{"compound": "NaSrSb (sodium strontium antimonide)", "space_group": "P6₃/mmc, no. 194", "system": "+0.5% uniaxial strain along [1-100]", "method": "PET-MAD-S 1.6 (machine-learned potential)", "volume per atom [Å^3/atom]": 31.7}
{"compound": "NbAu₂ intermetallic", "space_group": "P6/mmm, no. 191", "system": "+3% biaxial strain in the (0001) plane", "method": "rMS-RPBEl", "volume per atom [Å^3/atom]": 17.8, "experiment": "unstrained NbAu2 (P6/mmm): volume = 16.69 Å³/atom (diffraction)"}